ordered CdSe0.25Te0.75 (R3m)
functional: DFT-PBE
calculated smallest direct gap: 0.277 eV

ordered In0.25Ga0.75Se (Cm)
functional: HSE06@PBE
calculated smallest direct gap: 1.216 eV

Zn2SiGeP4 (Pc), +3.6% (010) biaxial strain, out-of-plane dimension fixed
functional: HSE06@PBE
calculated smallest direct gap: 1.879 eV

MoSnSi (P3212), -3% biaxial strain in the (0001) plane, other dimensions held
functional: HSE06@PBE
calculated smallest direct gap: 0.908 eV

BaSrHfZrO6 (P2/m), external pressure of 8 GPa
functional: HSE06@PBE
calculated smallest direct gap: 5.390 eV

InGa5P6 (Cm), shear strain of +1.2% between the [100] and [001] directions
functional: HSE06@PBE
calculated smallest direct gap: 1.801 eV

Ge6SiO8 (P6_3mc), fixed Sn6SiO8 cell
functional: DFT-PBE
calculated smallest direct gap: 2.920 eV

SrCaHf2O6 (P4/mmm), external pressure of 12 GPa
functional: HSE06@PBE
calculated smallest direct gap: 5.711 eV

InGa2Al3As6 (Pm)
functional: HSE06@PBE
calculated smallest direct gap: 1.487 eV

Na8Ti3SnO12 (C2), external pressure of 4 GPa
functional: DFT-PBEsol
calculated smallest direct gap: 3.084 eV

InGa3AlP5 (R3m), +2.25% (0001) biaxial strain, out-of-plane dimension fixed
functional: DFT-PBEsol
calculated smallest direct gap: 0.975 eV

ordered Hf0.5Ti0.5S2 (P-3m1), +2% (0001) biaxial strain, out-of-plane dimension fixed
functional: GW (G0W0 from PBE)
calculated smallest direct gap: 1.310 eV

Cd2ZnS2Se (Imm2)
functional: GLLB-SC
calculated smallest direct gap: 2.281 eV

ordered Al0.75Ga0.25As (P-43m), -2.25% (111) biaxial strain, out-of-plane dimension fixed
functional: PBE+D3(BJ)
calculated smallest direct gap: 1.220 eV
experimental value: unstrained Al0.75Ga0.25As (alloy, F-43m): smallest direct gap = 2.42 eV (300 K, Schottky barrier photoresponse)

molybdenum sulfide selenide (P-3m1)
functional: PBE0@PBE
calculated smallest direct gap: 1.914 eV

mercuric bromide (P4_2/nmc), -3% (001) biaxial strain, out-of-plane dimension fixed
functional: GW (G0W0 from PBE)
calculated smallest direct gap: 2.250 eV
experimental value: unstrained HgBr2 (Cmc21): band gap = 3.3 eV

LiAgCl2 (P4/mmm)
functional: GW (G0W0 from PBE)
calculated smallest direct gap: 5.275 eV

Na2Pb2Cl3I3 (P-4m2)
functional: PBE0@PBE
calculated smallest direct gap: 3.628 eV

Y4Ga3AlN8 (P-4)
functional: PBE0@PBE
calculated smallest direct gap: 3.707 eV

K3NbO8 (I-42m)
functional: HSE06@PBE
calculated smallest direct gap: 5.258 eV

BaSrZr2O6 (P4/mmm), external pressure of 6 GPa
functional: DFT-r2SCAN
calculated smallest direct gap: 3.930 eV

Cd3In2GeO8 (Cm)
functional: mBJ
calculated smallest direct gap: 2.325 eV

zircon-type BTaO4
functional: DFT-PBEsol
calculated smallest direct gap: 3.630 eV

zinc-blende Si0.5Ge0.5
functional: r2SCAN+rVV10
calculated smallest direct gap: 2.225 eV